GaAl2Zn6V3 in C2/m, #12, under biaxial strain of -0.75% in the (001) plane
functional: PBEsol
cell volume per atom: 13.4 Å³ per atom

GaInZn4O7 in P63/mmc, #194, (11-20) plane strained biaxially by -3.6%, remaining dimensions unchanged
functional: r²SCAN
nearest-neighbor distance averaged over all atoms: 1.917 Å
shortest Ga–X distance (X in the first shell): 1.857 Å
first-shell Ga bond distance (max.): 1.922 Å

MgCs2GeCl6 in Fm-3m, #225
functional: HSE06
cell volume per atom: 28.3 Å³ per atom

Au3AgTa6 in Amm2, #38
functional: EAM (force field)
remark: doubtful: it relaxed to a cell whose proportions differ from the given one's by over 8%; without LO-TO splitting
highest optical phonon frequency at Γ: 160 cm⁻¹

ZnBe2MgS4 in P-42m, #111
functional: r2SCAN+D3(BJ)-ATM
static k value: 7.6

3R-WS2 in R3m, +2.4% uniaxial strain along [1-100]
functional: DSH
computed lowest direct band-gap energy E_dir: 2.239 eV
experimental value: unstrained WS2 (3R, R3m): smallest direct gap 2.06 eV (77 K, A exciton transition energy, exciton binding not added)

FeGe2 in I4/mcm, #140, at 3 GPa
functional: PBEsol+SOC
net spin moment: 0.37 Bohr magnetons per atom

Al3Ga4N5AsP in Cm, #8
functional: r²SCAN
avg. distance from P to its 4 NNs: 2.317 Å
avg. distance from As to its 4 NNs: 2.383 Å

YLiRb2F6 in Fm-3m, #225
functional: HSE06
computed band-gap energy: 9.35 eV

Ga4Te3SSe2 in Cm
functional: HSE06
formation energy: -0.54 eV/atom

AlYGe in Cmcm, #63
functional: r²SCAN
crystal density: 4.627 g/cm3
nearest-neighbor distance averaged over all atoms: 2.607 Å
lattice parameter along the a axis: 4.191 Å
b: 11.23 Å
cell length c: 5.751 Å
mean Ge-site bond distance (CN = 2): 2.469 Å
experimental value: a = 4.05, b = 10.44, c = 5.765 Å (cell quoted from a 1990 structure determination, on the paper's own axes)

arsenopyrite-type FeAsTe
functional: HSE06
lattice parameter along the a axis: 6.154 Å
b: 6.108 Å
cell length c: 6.180 Å
crystal density: 8.119 g/cm3
nearest-neighbor distance averaged over all atoms: 2.392 Å
angle between the a and c axes of the conventional cell: 114.5 deg
experimental value: density 7.98 g/cm³ (arsenopyrite type, 298 K, X-ray density)

zinc blende SiGe in F-43m, #216, uniaxially strained by +1.5% along [110]
functional: r²SCAN
computed lowest direct band-gap energy E_dir: 1.946 eV

PtHfS3Te in P3m1, #156
functional: r2SCAN-L
computed band-gap energy: 0.00 eV

Li2CsKS2 in P4mm, #99
functional: PBEsol
remark: without LO-TO splitting
highest optical phonon frequency at Γ: 401 cm⁻¹

chalcopyrite AlAgSe2, at 1.5 GPa
functional: r²SCAN
frequency of the lowest Γ-point optical mode (negative values denote imaginary frequencies): 22.18 cm⁻¹
average electronic part of the relative permittivity: 6.125
polarization-averaged long-wavelength refractive index: 2.475
experimental value: AlAgSe2 (chalcopyrite, I-42d) at ambient pressure: refractive index 2.47

Al2Te3 in Cc, #9, at 2 GPa
functional: PBEsol
cell volume per atom: 29.2 Å³ per atom

GeSi2 in Imma, #74
functional: HSE06
computed lowest direct band-gap energy E_dir: 1.556 eV

Al5PAsSb3 in Imm2, at 1 GPa
functional: evGW0@r2SCAN
computed lowest direct band-gap energy E_dir: 1.712 eV

AlGa2InO6 in R-3, #148, under biaxial strain of -0.75% in the (0001) plane
functional: PBEsol+D3(BJ)
computed lowest direct band-gap energy E_dir: 3.049 eV

SnTe3 in P4/mmm, #123
functional: HSE06
remark: doubtful
density of states N(E) averaged over approximately E_F ± 0.2 eV: 0.373 states/eV per atom
avg. Fermi velocity v_F: 10.40 10⁵ m/s

Ag2InGaSSe3 in P1
functional: r2SCANh
computed band-gap energy: 1.39 eV

TiAg3NaSe4 in P-43m, #215
functional: PBEsol
cell volume per atom: 25.9 Å³ per atom

Ga2AlNSb2 in Imm2
functional: HSE06
density of states N(E) averaged over approximately E_F ± 0.2 eV: 0.090 states/eV per atom